DFT results

Within PBEsol, orthorhombic Zn2ZrAl [Amm2, no. 38] is found to have a density of 6.235 g/cm3, a mean nearest-neighbour distance of 2.637 angstrom, a lattice parameter a of 4.135 angstrom, a cell length b of 2.967 angstrom, a c of 10.81 angstrom and a ⟨d⟩ from the Al site to its 13 NNs of 2.917 angstrom.

Within PBEsol, triclinic HgAgCuSiSeTe3 [P1, no. 1] is found to have a density of 6.519 g/cm3, a mean nearest-neighbour distance of 2.503 angstrom, a lattice parameter a of 6.115 angstrom, a cell length b of 6.146 angstrom, a c of 7.228 angstrom and a ⟨d⟩ from the Cu site to its 4 NNs of 2.499 angstrom.

rhombohedral CdSn4STe4 [R3m, no. 160] was studied in PBEsol, where its density equals 6.564 g/cm3, its mean nearest-neighbour distance equals 3.022 angstrom, its lattice parameter a equals 4.355 angstrom, its c equals 52.21 angstrom and its ⟨d⟩ from the Sn site to its 6 NNs equals 3.073 angstrom.

tetragonal TiSrN2 [I-42d, no. 122] was studied in r2SCAN, where its density equals 4.359 g/cm3, its mean nearest-neighbour distance equals 2.090 angstrom, its lattice parameter a equals 5.610 angstrom, its c equals 7.916 angstrom and its average bond length from Sr to its 4 closest atoms equals 2.587 angstrom.

Within r2SCAN, rhombohedral Sc2MgGeO6 [R3, no. 146] is found to have a density of 4.435 g/cm3, a mean nearest-neighbour distance of 1.952 angstrom, a lattice parameter a of 5.169 angstrom, a c of 13.73 angstrom and a ⟨d⟩ from the Sc site to its 6 NNs of 2.125 angstrom.

Within r2SCAN, monoclinic C4SiGe5 [Cm, no. 8] is found to have a density of 5.400 g/cm3, a mean nearest-neighbour distance of 1.849 angstrom, a lattice parameter a of 16.94 angstrom, a cell length b of 3.348 angstrom, a c of 4.952 angstrom and an angle β between the conventional lattice vectors a and c of 105.8 °.

rhombohedral Ge5S2Se2Te [R3m, no. 160] was studied in r2SCAN, where its density equals 5.033 g/cm3, its mean nearest-neighbour distance equals 2.619 angstrom, its lattice parameter a equals 3.914 angstrom, its c equals 53.18 angstrom and its ⟨d⟩ from the Ge site to its 6 NNs equals 2.896 angstrom.

rhombohedral AuLaO3 [R-3c, no. 167] was studied in r2SCAN, where its density equals 9.175 g/cm3, its mean nearest-neighbour distance equals 2.194 angstrom, its lattice parameter a equals 5.984 angstrom, its c equals 13.44 angstrom and its ⟨d⟩ from the Au site to its 6 NNs equals 2.148 angstrom.

trigonal Ba2SeH2 [P-3m1, no. 164] was studied in HSE06, where its density equals 4.338 g/cm3, its mean nearest-neighbour distance equals 2.819 angstrom, its lattice parameter a equals 4.582 angstrom, its c equals 7.489 angstrom and its ⟨d⟩ from the Ba site to its 4 NNs equals 2.777 angstrom.

orthorhombic WMn3B8 [Fmmm, no. 69] was studied in r2SCAN, where its density equals 7.136 g/cm3, its mean nearest-neighbour distance equals 1.937 angstrom, its lattice parameter a equals 6.036 angstrom, its cell length b equals 6.465 angstrom, its c equals 10.38 angstrom and its average bond length from Mn to its 12 closest atoms equals 2.371 angstrom.

Experiment gives CuGe2P3 (phase not stated) a density of 4.318 g/cm³. Within r2SCAN, CuGe2P3 [Imm2] is found to have a density of 4.365 g/cm3, a mean nearest-neighbour distance of 2.270 angstrom, a lattice parameter a of 3.783 angstrom, a cell length b of 11.31 angstrom, a c of 5.367 angstrom and a ⟨d⟩ from the P site to its 4 NNs of 2.318 angstrom.

Experiment gives CaO (rock salt, Fm-3m) a density of 3.3453 g/cm³ (299 K, X-ray density). hexagonal CaO [P6_3mc, no. 186] was studied in r2SCAN+rVV10, where its density equals 2.890 g/cm3, its mean nearest-neighbour distance equals 2.260 angstrom, its lattice parameter a equals 3.912 angstrom, its c equals 9.724 angstrom and its ⟨d⟩ from the Ca site to its 4 NNs equals 2.282 angstrom.

orthorhombic Al2GaPt [Cmcm, no. 63] was studied in r2SCAN, where its density equals 8.027 g/cm3, its mean nearest-neighbour distance equals 2.565 angstrom, its lattice parameter a equals 3.766 angstrom, its cell length b equals 8.911 angstrom, its c equals 7.861 angstrom and its ⟨d⟩ from the Pt site to its 9 NNs equals 2.608 angstrom.

orthorhombic Al2GaNAs2 [Imm2, no. 44] was studied in r2SCAN, where its density equals 4.386 g/cm3, its mean nearest-neighbour distance equals 2.103 angstrom, its lattice parameter a equals 3.750 angstrom, its cell length b equals 11.24 angstrom, its c equals 5.165 angstrom and its ⟨d⟩ from the N site to its 4 NNs equals 2.017 angstrom.

Zr2Zn [P63/mmc] was studied in r2SCAN, where its density equals 6.875 g/cm3, its mean nearest-neighbour distance equals 2.847 angstrom, its lattice parameter a equals 4.822 angstrom, its c equals 5.946 angstrom and its ⟨d⟩ from the Zn site to its 11 NNs equals 3.021 angstrom.

trigonal RuNb3N4 [P-3m1, no. 164] was studied in PBEsol, where its density equals 8.705 g/cm3, its mean nearest-neighbour distance equals 2.185 angstrom, its lattice parameter a equals 2.927 angstrom, its c equals 11.21 angstrom and its ⟨d⟩ from the Nb site to its 6 NNs equals 2.203 angstrom.

Within r2SCAN, rhombohedral Pb4SSe3 [R3m, no. 160] is found to have a density of 6.135 g/cm3, a mean nearest-neighbour distance of 2.810 angstrom, a lattice parameter a of 4.128 angstrom, a c of 60.41 angstrom and a ⟨d⟩ from the Pb site to its 4 NNs of 2.994 angstrom.

Within r2SCAN, CdAg2TiS4 [I-4] is found to have a density of 4.484 g/cm3, a mean nearest-neighbour distance of 2.381 angstrom, a lattice parameter a of 5.797 angstrom, a c of 11.11 angstrom and a ⟨d⟩ from the Cd site to its 4 NNs of 2.536 angstrom.

Experimentally, unstrained BaO (Fm-3m) has a density of 5.992 g/cm³. rock-salt BaO [Fm-3m] (-2.4% biaxial strain in the (001) plane) was studied in r2SCAN, where its density equals 6.158 g/cm3, its mean nearest-neighbour distance equals 2.706 angstrom, its shortest O–neighbor distance in the first coordination shell equals 2.706 angstrom, its longest O bond length in the first coordination shell equals 2.824 angstrom and its relative change in the (001) interplanar spacing equals 1.872 %.

Within HSE06, tetragonal AuAgBeGeS4 [I-4, no. 82] is found to have a density of 5.436 g/cm3, a mean nearest-neighbour distance of 2.252 angstrom, a lattice parameter a of 5.078 angstrom, a c of 12.19 angstrom and a ⟨d⟩ from the Au site to its 4 NNs of 2.523 angstrom.

In the lab, AlF3 (R-3c) shows a density of 3.1 g/cm³ (trigonal) and a = 4.931, c = 12.446 Å (diffraction). Within r2SCAN, α-AlF3 is found to have a density of 3.260 g/cm3, a mean nearest-neighbour distance of 1.801 angstrom, a lattice parameter a of 4.874 angstrom, a c of 12.48 angstrom and an average bond length from Al to its 6 closest atoms of 1.801 angstrom.

Ta2HfSnSe8 [C2/m] was studied in r2SCAN+D3(BJ), where its density equals 7.237 g/cm3, its mean nearest-neighbour distance equals 2.604 angstrom, its lattice parameter a equals 12.20 angstrom, its cell length b equals 7.400 angstrom, its c equals 8.877 angstrom and its angle β between the conventional lattice vectors a and c equals 132.3 °.

Within r2SCAN, monoclinic GaIn2Y3La3Ge3 [C2, no. 5] is found to have a density of 6.143 g/cm3, a mean nearest-neighbour distance of 2.914 angstrom, a lattice parameter a of 9.526 angstrom, a cell length b of 11.38 angstrom, a c of 6.181 angstrom and an angle β between the conventional lattice vectors a and c of 104.4 °.

Within r2SCAN, tetragonal CuAg2Fe [P4/mmm, no. 123] is found to have a density of 9.468 g/cm3, a mean nearest-neighbour distance of 2.719 angstrom, a lattice parameter a of 2.742 angstrom, a c of 7.819 angstrom and a ⟨d⟩ from the Ag site to its 12 NNs of 2.750 angstrom.